First-principles data

According to r2SCAN+rVV10, trigonal NbMoSSe₃ [No. 156] has a density of electronic states g(E) within roughly 0.2 eV on either side of the Fermi level of 0.443 states/eV per atom.
At the GFN1-xTB (tight binding) level, brookite TiO₂ (-1.5% uniaxial strain along [010]) shows an energy difference ΔE with respect to the unstrained lattice of 1.252 meV per atom and a tension-positive uniaxial stress of -2.762 GPa.
At the DFT-r2SCAN level, monoclinic MgHgZnTe₃ [No. 8] (on the lattice of CdHgZnTe3) shows a conduction-band effective mass of 0.11 m₀.
According to DFT-PBE, orthorhombic Ni₂GaBi [No. 31] (-1.6% biaxial strain in the (001) plane) has a cell length a of 3.983 Å, a cell parameter along the b axis of 6.128 Å, a cell parameter along the c axis of 5.305 Å, a mass per unit volume of 10.16 g/cm^3, an average distance from each atom to its closest neighbor of 2.533 Å and a distance from nickel to the closest atom in its first coordination shell of 2.454 Å.
At the SevenNet-0 (machine-learned potential) level, rhombohedral ScAlO₃ [No. 155] shows a bulk elastic modulus of 196 GPa. When ScAlO3 (orthorhombic perovskite, Pnma) is measured, the bulk modulus is 218 GPa (298 K).
According to DFT-r2SCAN, orthorhombic BaSrHf₂O₆ [No. 25] (+3% biaxial strain in the (100) plane, other dimensions held) (remark: doubtful) has a harmonic mean of the directional hole effective masses of 1.655 m₀.
At the PET-OMat-S (machine-learned potential) level, trigonal Cu₂CoAl [No. 164] (+0.75% uniaxial strain along [0001]) shows an energy difference ΔE with respect to the unstrained lattice of 0.477 meV per atom and a tension-positive uniaxial stress of 1.606 GPa.
According to PET-OMAD-S+D3(BJ) (machine-learned potential), orthorhombic ordered Ge₀.₅Si₀.₅O₂ [No. 65] (+3% biaxial strain in the (001) plane, other dimensions held) has an energy difference ΔE with respect to the unstrained lattice of 23.95 meV per atom and a mean biaxial stress (tension positive) of 13.54 GPa.
At the DFT-PBEsol level, rhombohedral CdPbSSe [No. 160] shows a volume per atom of 24 Å^3/atom.
At the PW91 level, a nanosheet of MoW₃S₂Se₆ (remark: doubtful) shows a VBM depth below vacuum of 5.2 eV.
According to PET-OMAD-S (machine-learned potential), rhombohedral Hf₅Al₂C₃ [No. 166] has a volume per atom of 16 Å^3/atom.
According to PET-OMat-S (machine-learned potential), orthorhombic Re₃B [No. 63] (+2% uniaxial strain along [100]) has an energy difference ΔE with respect to the unstrained lattice of 4.907 meV per atom and a tension-positive uniaxial stress of 6.249 GPa.
At the PET-OMat-S (machine-learned potential) level, monoclinic ordered Hf₀.₄Zr₀.₆N [No. 12] (+1.2% biaxial strain in the (010) plane) shows an energy difference ΔE with respect to the unstrained lattice of 4.457 meV per atom and a mean biaxial stress (tension positive) of 5.011 GPa.
At the WC level, trigonal GeSb₂Te₄ shows a density of electronic states g(E) within roughly 0.2 eV on either side of the Fermi level of 0.302 states/eV per atom.
At the DFT-PBEsol level, rhombohedral BaTiO₃ [No. 160] shows a calculated direct band gap of 3.022 eV. Measurements on BaTiO3 (P4mm) find a smallest direct gap of 3.05 eV (298 K, optical absorption).
According to revPBE, rhombohedral BePdF₆ [No. 148] (-3.6% biaxial strain in the (0001) plane, other dimensions held) (remark: doubtful) has a conduction-band effective mass of 3.29 m₀.
According to DFT (LDA), rhombohedral TlBiSe₂ [No. 166] has a frequency of the lowest Γ-point optical mode (negative values denote imaginary frequencies) of 50.95 cm⁻¹.
According to DFT-PBEsol, rhombohedral LiBiZr₂O₆ [No. 146] has a mass per unit volume of 6.284 g/cm^3, an average distance from each atom to its closest neighbor of 2.088 Å, a cell length a of 5.619 Å, a cell parameter along the c axis of 14.33 Å and a mean first-shell distance at the Zr site of 2.080 Å.
At the DFT-PBE level, Cu2ZnSnS4 [I-4] (-1.5% uniaxial strain along [001]) shows a volume per atom of 21 Å^3/atom. Experimentally, unstrained Cu2ZnSnS4 (I-4) has a volume of 20.02 Å³/atom (293 K, diffraction).
According to PBEsol0, trigonal ordered In₀.₇₅Ga₀.₂₅N [No. 156] has a calculated direct band gap of 1.627 eV.
According to DFT-PBE, VWMo2S8 [P3m1] (remark: doubtful: it includes the strain energy of another functional's geometry) has a ΔE_f of -0.9 eV atom⁻¹.
According to HSE06@PBE, tetragonal Sr₂ZrSnO₆ [No. 123] has a calculated direct band gap of 5.554 eV.
According to MACE-MPA-0 (machine-learned potential), orthorhombic ordered Sn₀.₇₅Si₀.₂₅S₂ [No. 71] (remark: without LO-TO splitting) has an ω_max(Γ) of 341 cm⁻¹.
According to DFT-r2SCAN, tetragonal PdS has a volume per atom of 17 Å^3/atom. As measured, it has a volume of 17.08 Å³/atom (diffraction).
According to DFT-PBEsol, zinc-blende AlAs [F-43m] (+2.25% shear strain between [110] and [001]) (remark: without LO-TO splitting) has an ω_max(Γ) of 356 cm⁻¹. In the lab, unstrained AlAs (zinc blende, F-43m) shows a highest zone-centre phonon of 363 cm⁻¹ (Raman).
At the DFT-r2SCAN level, monoclinic TiNbGe₂Si₂ [No. 5] (+0.8% biaxial strain in the (100) plane) shows a density of electronic states g(E) within roughly 0.2 eV on either side of the Fermi level of 0.284 states/eV per atom.
At the DFT-PBEsol level, Ti2CoAl [P4/mmm] shows a volume per atom of 14 Å^3/atom.
At the PBE+D3(BJ) level, trigonal ordered WSe₀.₅Te₁.₅ [No. 156] (-1.6% biaxial strain in the (0001) plane) (remark: doubtful) shows an ε(0) of 17.
At the DFT-r2SCAN level, tetragonal ordered K₀.₅Na₁.₅Ga₃ [No. 107] shows a volume per atom of 24 Å^3/atom.
According to PBE0@PBE, hexagonal Bi₂InGaO₆ [No. 187] (at 3 GPa) has a calculated direct band gap of 3.851 eV.
At the DFT-PBEsol level, MnFePdNi9 [P4mm] shows a density of electronic states g(E) within roughly 0.4 eV on either side of the Fermi level of 1.116 states/eV per atom, a spin polarisation near the Fermi level of -37.75 % and a largest on-site spin moment of 3.206 μB.
At the DFT-PBEsol level, beta-Li3PO4 [Pmn21] (at 3 GPa) shows a volume per atom of 9 Å^3/atom. In the lab, Li3PO4 (Pmn21) at ambient pressure shows a volume of 9.72 Å³/atom (diffraction).